DFT results

We ran HSEsol on W2GaC (space group Cm) and found that its calculated band gap is 0.00 eV.

We ran sX-LDA on GaSiCN (space group P3m1) and found that its calculated band gap is 3.70 eV.

We ran DFT (PBEsol) on fluorite-type PtSn2 (-1% equibiaxial strain in (111)) and found that its calculated band gap is 0.00 eV.

We ran LC-ωPBE on Al5As3O3 (space group Pmm2) and found that its calculated band gap is 5.27 eV.

When YCuSnSeS2 (space group Cc) is calculated with hybrid DFT (HSE06), the calculated band gap is 1.92 eV.

We ran M05 on SrBi2S4 (space group R-3m) and found that its calculated band gap is 2.84 eV.

We ran r2SCAN0 on ordered Mg0.2Cd0.8S0.4Se0.6 (space group Imm2) and found that its calculated band gap is 2.91 eV.

We ran SCAN on HfZrMoCo (space group P4mm) and found that its calculated band gap is 0.00 eV.

When Rh3Co2 (space group I4/mmm) is calculated with hybrid DFT (HSE06), the calculated band gap is 0.00 eV.

When ordered Mg0.6Zn0.4O (space group C2/m) (-0.75% equibiaxial strain in (010)) is calculated with hybrid DFT (HSE06), the calculated band gap is 4.54 eV.

We ran AM05 on MgY2F8 (space group C2/m) and found that its calculated band gap is 7.41 eV.

We ran r2SCAN+SOC on TaNbPt2Au8 (space group C2/m) and found that its calculated band gap is 0.00 eV.

When trimagnesium dinitride (space group P6_3/mmc) is calculated with LC-ωPBE, the calculated band gap is 7.84 eV. In experiments on Mg3N2 (Ia-3), the band gap is 2.8 eV.

We ran LMBJ on AlSiP (space group P3m1) (-4.5% equibiaxial strain in (0001)) and found that its calculated band gap is 1.10 eV.

We ran HLE16 on WSTe (space group R3m) and found that its calculated band gap is 0.93 eV.

When ordered Nb2BSn0.5Ge0.5 (space group P-6m2) is calculated with HSEsol, the calculated band gap is 0.00 eV.

When V3W (space group Cmcm) is calculated with hybrid DFT (HSE06), the calculated band gap is 0.00 eV.

When InAlSe3 (space group R32) is calculated with N12-SX, the calculated band gap is 0.99 eV.

We ran vdW-DF2 on TaWMo2N4 (space group P-3m1) (at 3 GPa) and found that its calculated band gap is 0.00 eV.

When Hg4Zn2S3Se3 (space group P3m1) (-0.75% equibiaxial strain in (0001)) is calculated with LAK (remark: doubtful: so small a gap may close between the k-points), the calculated band gap is 0.06 eV.

We ran hybrid DFT (HSE06) on AgCuCdSnSe4 (space group I-4) and found that its calculated band gap is 0.74 eV.

We ran DSH on CuPN2 (space group I-42d) (ε = +2.4% along [001], all other strain components zero) and found that its calculated band gap is 4.16 eV.

We ran HSE12s on SrCo2O3 (space group Cmmm) (remark: doubtful: the cell isn't fully relaxed) and found that its calculated band gap is 1.10 eV.

We ran hybrid DFT (HSE06) on scandium orthophosphate (space group P2_1/c) and found that its calculated band gap is 4.99 eV. As measured, ScPO4 (I41/amd) has an optical gap of 7.5 eV (powder, exciton peak in VUV luminescence excitation spectrum).

When Al3Y (space group Pm-3m) (in the unit cell of Mg3Y) is calculated with HSE12, the calculated band gap is 0.00 eV.

When B3N2P (space group Imm2) (+3.6% biaxial strain in the (100) plane) is calculated with hybrid DFT (HSE06), the calculated band gap is 1.12 eV.

When L12 Ni3Co (space group Pm-3m) (+1.6% equibiaxial strain in (001)) is calculated with DFT (r2SCAN), the calculated band gap is 0.00 eV.

When ordered Ta0.5Nb0.5Rh2Al3 (space group I4/mmm) is calculated with optPBE-vdW, the calculated band gap is 0.00 eV.

When Na2SrS2 (space group P-3m1) (on the lattice of Na2BaS2) is calculated with hybrid DFT (HSE06), the calculated band gap is 3.57 eV.

We ran TASK on orthorhombic SiS2 (space group Ibam) (-1% uniaxial strain along [100]) and found that its calculated band gap is 4.21 eV.

We ran GW (G0W0 from r2SCAN) on ordered Cd0.5Zn0.5Te (space group Pmm2) (+1% equibiaxial strain in (001)) and found that its calculated band gap is 1.88 eV.

When CdAlPSe (space group R3m) is calculated with hybrid DFT (HSE06), the calculated band gap is 2.35 eV.